Simulation summary

Formula	Symmetry	System	Method	Remark	Result	observed
rhombohedral ordered GaTe0.5Se0.5	No. 160	-	LDA	-	calculated minimum vertical band gap 0.256 eV	GaTe0.5Se0.5 (alloy, monoclinic, C2/m): band gap 1.8 eV (nanostructure, photoluminescence)
orthorhombic O2SeSnTi	No. 25	at 10 GPa	GGA-PBEsol	-	mean atomic volume 14.6 Å3/atom	-
monoclinic GeO6Si2	No. 5	+1.2% uniaxial strain along [001]	GGA-PBEsol	doubtful	shortest Ge nearest-neighbour distance 1.740 Å; longest Ge–neighbour distance in the first coordination sphere 1.744 Å	-
monoclinic Ge3Ni2Pd2Si	No. 6	+3% biaxial strain in the (001) plane	PET-OMat-S (machine-learned potential)	-	mean atomic volume 15.2 Å3/atom	-
tetragonal BaO6PbSn2	No. 123	-	GGA-PBE	-	single-crystal elastic constant C33 255.8 GPa; single-crystal elastic constant C44 80.37 GPa; VRH Poisson's ratio 0.253; speed of sound (longitudinal, polycrystalline) 5.638 km s⁻¹; transverse wave speed cT in a polycrystalline solid 3.243 km s⁻¹; θD from elastic constants 441.6 K	-
wurtzite InSb	P63mc	+1.6% uniaxial strain along [1-100]	GGA-PBE	-	mean atomic volume 36.4 Å3/atom	unstrained InSb (F-43m): volume 34.12 Å³/atom (diffraction)
t-hafnia	-	-	PET-OMat-S+D3(BJ) (machine-learned potential)	-	modulus of rigidity (Hill average) 71.77 GPa; polycrystalline Young's modulus (Hill) 190.8 GPa; single-crystal elastic constant C11 380.7 GPa; single-crystal elastic constant C12 228.7 GPa; single-crystal elastic constant C13 57.38 GPa; single-crystal elastic constant C33 296.9 GPa	HfO2 (P21/c): shear modulus 109.2 GPa (powder, sonic resonance at room temperature); HfO2 (monoclinic, P21/c): Young's modulus 240 GPa (298 K)
rhombohedral AgCu3Se2	No. 166	-	GGA-PBEsol	-	E_f -0.01 eV/atom	-
rhombohedral zinc metagermanate	No. 160	on the lattice of ZnSiO3	vdW-DF-C09	-	electronic DOS in a window of about ±0.2 eV centered on the Fermi energy 0.132 states/eV per atom	-
orthorhombic O8Sr3TlV2	No. 39	-	PBE+U	-	largest single-site spin moment (m_max) 0.950 Bohr magnetons	-
Hf2SnSiO8	I-4m2	+3% biaxial strain in the (001) plane	LDA	-	mean atomic volume 12.1 Å3/atom	-
cubic perovskite cesium lead tribromide	-	-	GGA-PBE	-	lattice constant a 6.010 Å; D_calc 4.436 g/cc; avg. NN distance rNN 3.254 Å; shortest Pb nearest-neighbour distance 3.005 Å; longest Pb–neighbour distance in the first coordination sphere 3.005 Å	a = 5.874 Å (cubic perovskite); CsPbBr3 (orthorhombic, Pnma): density 4.86 g/cm³
kagome iron germanide	-	no spin	revTPSS	doubtful: it includes the strain energy of another functional's geometry	E − EFM (reference started ferromagnetic) 283.1 meV per Fe atom	-
antifluorite K2ReBr6	Fm-3m	+2.4% biaxial strain in the (001) plane, other dimensions held	r²SCAN	not the ground state	largest single-site spin moment (m_max) 2.524 Bohr magnetons; energy relative to the unstrained structure 3.130 meV atom⁻¹; direction-averaged in-plane stress σip (positive for tension) 0.670 GPa	-
RuNiSi2	Pmc21	-	PET-OMat-S (machine-learned potential)	-	modulus of rigidity (Hill average) 102.3 GPa; polycrystalline Young's modulus (Hill) 260.4 GPa; VRH Poisson's ratio 0.273; speed of sound (longitudinal, polycrystalline) 6.868 km s⁻¹; transverse wave speed cT in a polycrystalline solid 3.839 km s⁻¹; θD from elastic constants 542.3 K	-
trigonal Ba3O9SrTa2	No. 164	+2% biaxial strain in the (11-20) plane, other dimensions held	HSE06@PBE	-	calculated minimum vertical band gap 5.258 eV	-